{"compound": "tetragonal potassium copper chloride (KCuCl2)", "space_group": "I-42d, No. 122", "method": "DFT (r2SCAN)", "formation energy [eV/atom]": -1.37}
{"compound": "AuAlSSe", "space_group": "I212121", "system": "on the lattice of AgAlSSe", "method": "DFT (PBEsol)", "calculated smallest direct gap [eV]": 0.575}
{"compound": "Li2AgCu2", "space_group": "I4/mmm", "method": "PET-MAD-S 1.6 (machine-learned potential)", "highest zone-centre vibration of the computed cell [cm⁻¹]": 415.1}
{"compound": "trigonal gallium aluminum nitride (GaAl2N3)", "space_group": "P3m1, No. 156", "system": "-1% (0001) biaxial strain", "method": "MS-PBEl", "energy relative to the unstrained cell [meV/atom]": 3.765, "mean in-plane stress, positive in tension [GPa]": -5.075}
{"compound": "Ti3Au", "space_group": "I4/mmm", "experiment": "Ti3Au (Pm-3m): volume 17.83 Å³/atom (diffraction)", "method": "DFT (PBEsol)", "volume [Å³/atom]": 16.2}
{"compound": "rhombohedral V-Mo compound V3Mo2", "space_group": "R-3m, No. 166", "system": "at 3 GPa", "method": "DFT (PBEsol)", "remark": "without LO-TO splitting", "highest zone-center phonon frequency [cm-1]": 283}
{"compound": "monoclinic LiCu2VS3Se", "space_group": "Cm, No. 8", "method": "DFT (PBEsol)", "volume [Å³/atom]": 21.2}
{"compound": "tetragonal Co-Ni-Zn compound CoNi2Zn3", "space_group": "P4/mmm, No. 123", "method": "DFT (PBEsol)", "calculated band gap [eV]": 0.00}
{"compound": "monoclinic vanadium tetraphosphide (VP4)", "space_group": "C2/c, No. 15", "system": "-2.4% (100) biaxial strain", "method": "PBEsol+DMFT", "largest lasting moment of a d shell in the paramagnet [μB]": 0.468, "largest instantaneous moment of a d shell [μB]": 1.917, "mass enhancement of the quasiparticles": 1.462}
{"compound": "rhombohedral indium aluminum arsenide (In3Al2As5)", "space_group": "R3m, No. 160", "system": "at 4 GPa", "method": "SCAN+rVV10", "calculated smallest direct gap [eV]": 0.880}
{"compound": "monoclinic TaInSeCl4", "space_group": "C2, No. 5", "method": "DFT (PBEsol)", "volume [Å³/atom]": 27.1}
{"compound": "HfMgB4", "space_group": "P6/mmm", "system": "1 + 1 superlattice", "method": "DFT (PBEsol)", "bulk modulus [GPa]": 188}
{"compound": "monoclinic Sn4AsI5", "space_group": "C2/m, No. 12", "method": "hybrid DFT (HSE06)", "remark": "without LO-TO splitting", "highest zone-center phonon frequency [cm-1]": 151}
{"compound": "HgGaBr4", "space_group": "P-1", "method": "r2SCAN+D3(BJ)", "lowest optical phonon at the zone centre (negative if imaginary) [cm⁻¹]": 23.78}
{"compound": "monoclinic Sn2Si3Ge3", "space_group": "Pm, No. 6", "system": "uniaxially strained by +2% along [001], zero transverse strain", "method": "DFT (PBEsol)", "energy relative to the unstrained cell [meV/atom]": 3.897, "uniaxial stress, positive in tension [GPa]": 2.544}
{"compound": "tetragonal Ti-Ta-Nb compound TiTa2Nb5", "space_group": "I4/mmm, No. 139", "method": "hybrid DFT (HSE06)", "density of states within about 0.2 eV of the Fermi level [states/eV per atom]": 1.215}
{"compound": "cubic TiGeO4", "space_group": "F-43m, No. 216", "method": "DFT (PBEsol)", "remark": "doubtful: the cell and its end members may not have kept one structure", "energy of mixing from TiO2 and GeO2 in the Fd-3m structure [meV/atom]": -57.17}
{"compound": "hexagonal Au-Sn-In compound Au3Sn2In", "space_group": "P-6m2, No. 187", "method": "MS-PBEl", "remark": "doubtful: it relaxed to a cell whose proportions differ from the given one's by over 8%", "volume [Å³/atom]": 22.9}
{"compound": "monoclinic Cs2RbTlPd2S4", "space_group": "Cm, No. 8", "method": "DFT (PBEsol)", "formation energy [eV/atom]": -0.79}
{"compound": "TiMo2Si2C5", "space_group": "R3m", "system": "+2% biaxial strain in the (0001) plane", "method": "DFT (PBEsol)", "lowest optical phonon at the zone centre (negative if imaginary) [cm⁻¹]": 63.62}
{"compound": "tetragonal strontium magnesium palladium germanide (SrMgPdGe2)", "space_group": "I-4m2, No. 119", "method": "DFT-LDA", "calculated band gap [eV]": 0.00}
{"compound": "monoclinic Hg2SeS", "space_group": "C2/m, No. 12", "system": "at the lattice parameters of Pb2SeS", "method": "DFT (PBEsol)", "calculated band gap [eV]": 0.00}
{"compound": "NiAs-type PtSn", "system": "+1.6% (11-20) biaxial strain", "method": "mBEEF", "density of states within about 0.2 eV of the Fermi level [states/eV per atom]": 0.348, "mean Fermi velocity [10⁵ m/s]": 10.12, "energy relative to the unstrained cell [meV/atom]": 4.705, "mean in-plane stress, positive in tension [GPa]": 2.954}
{"compound": "orthorhombic Al4P2AsSb", "space_group": "Pmm2, No. 25", "system": "at 1 GPa", "method": "DFT (r2SCAN)", "calculated band gap [eV]": 0.78}